Simulation summary

rSCAN gives TeI4 [I41/amd] a calculated band gap of 1.78 eV.
MS0 gives CoPt₃ [No. 12] (spins up-up-down) a density of states within about 0.4 eV of the Fermi energy of 0.847 states/eV per atom, a degree of spin polarisation around EF of -3.04 %, a maximum local spin moment of 2.244 Bohr magnetons and a ΔE with respect to the parallel-spin start of 18.51 meV per Co atom. In experiments on CoPt3 (Cu3Au type, Pm-3m), the ordered moment is 1.64 μB (for Co, atomically ordered).
DFT (PBEsol) predicts that Pt₃Tl₂SeS [No. 160] has a V/N of 20.3 Å³/atom.
r²SCAN+rVV10 gives TiS₂ (titanium disulfide) [No. 166] a V/N of 21.2 Å³/atom. Measurements on TiS2 (C2/m) find a volume of 39.12 Å³/atom (diffraction).
SCAN+rVV10 gives LuNi₂Al₅ [No. 71] (remark: doubtful: it includes the strain energy of another functional's geometry) a formation energy from the elements of -0.60 eV per atom.
DFT (PBEsol) gives ordered Sn₀.₆Ge₀.₁Si₀.₃ [No. 160] (+1.5% biaxial strain in the (0001) plane) a V/N of 29.4 Å³/atom.
MS-B86bl predicts that VHfS₄ [No. 82] (spins alternating (001) planes) has a net magnetic moment μ of 0.00 μB/atom.
OFR2 predicts that CaSb2RuO6 [R3] (-1.5% uniaxial strain along [0001]) has a density of states within about 0.2 eV of the Fermi energy of 0.399 states/eV per atom, a degree of spin polarisation around EF of -98.02 % and a maximum local spin moment of 1.300 Bohr magnetons.
mBEEF gives Sr₂IrPt₃In₄ [No. 115] (at 1.5 GPa) a density of states within about 0.2 eV of the Fermi energy of 0.451 states/eV per atom.
DFT (PBEsol) predicts that MgCuZn₂O₄ [No. 121] (at 6 GPa) has a net magnetic moment μ of 0.12 μB/atom.
SevenNet-0 (machine-learned potential) predicts that CsAgCdSe₂ [No. 119] has a bulk modulus B of 14 GPa.
HSEsol predicts that TiPt2S2Se4 [P3m1] has a calculated lowest direct band-gap energy E_dir of 0.473 eV.